Computed values

cubic ordered Si0.625Ge0.375 (space group P-43m), biaxially strained by -1% in the (110) plane | DFT-PBEsol (remark: doubtful: the gap is so narrow that the bands may be inverted) | hole conductivity effective mass (directional harmonic mean) 0.179 mₑ
monoclinic GeO8SiSn2 (space group C2/m) | mBJ | hole conductivity effective mass (directional harmonic mean) 1.732 mₑ
Hf3TiS8, sheet, -1% biaxial strain in its plane | HSE06+D3(BJ) | electron affinity (EA) 5.31 eV
FeNiB (space group Ima2) | DFT-PBEsol | lattice parameter along the a axis 4.196 Å | b lattice parameter 5.002 Å | cell parameter along the c axis 4.972 Å | density ρ 7.979 g/cc | mean nearest-neighbour (NN) spacing 2.117 Å | smallest first-neighbour distance of boron 2.098 Å
monoclinic NbS2Se2Sn (space group Cm) | PBE+D3(BJ) | mean atomic volume 22.5 Å3/atom
trigonal CHf2N2Zr (space group P-3m1), +3% uniaxial strain parallel to [0001] | revPBE | mean density of states in a window of roughly ±0.2 eV centred on E_F 0.265 states/eV per atom
Mo3SnS8 (space group Imm2), +0.75% biaxial strain in the (010) plane | DFT (LDA) | mean density of states in a window of roughly ±0.4 eV centred on E_F 0.226 states/eV per atom
orthorhombic CsO (caesium peroxide) (space group Immm) | revPBE | theoretical energy band gap 1.71 eV
CrB-type calcium monosilicide | LAK | mean density of states in a window of roughly ±0.2 eV centred on E_F 0.339 states/eV per atom | ⟨v_F⟩ 4.000 10⁵ m/s
trigonal Cd2Te3Zn (space group P3m1), ordering with P3m1 symmetry, 17% of pairs unlike | DFT-PBE | energy per atom referenced to the P3m1-ordered phase with 33% unlike pairs 0.076 meV atom⁻¹
Li2MnV3O8 (space group R3m), at 2 GPa, started as R3 | AM05+U | max. atomic spin moment m_s 4.486 μB
Li4CaCdGe2 (space group R-3m) | revPBE | theoretical energy band gap 0.00 eV
SnO2 (space group P41212), at 6 GPa | DFT-PBE | theoretical direct gap E_g,dir 0.955 eV; vs expt.: SnO2 (P42/mnm) at ambient pressure: band gap 3.6 eV (300 K, optical)
grattarolaite (Fe3O7P) | DFT-r2SCAN (remark: not the ground state) | lowest zone-center optical phonon frequency (negative if imaginary) 50.26 cm-1
tetragonal NiZr (space group P4/nmm), P = 7.5 GPa | DFT (LDA) | mean density of states in a window of roughly ±0.2 eV centred on E_F 0.983 states/eV per atom | ⟨v_F⟩ 3.077 10⁵ m/s
Rb4P3Br3 (space group Cm), on the lattice of K4P3Br3 | DFT-PBE | mean nearest-neighbour (NN) spacing 2.885 Å | Rb-site bond distance averaged over the first neighbor shell 3.465 Å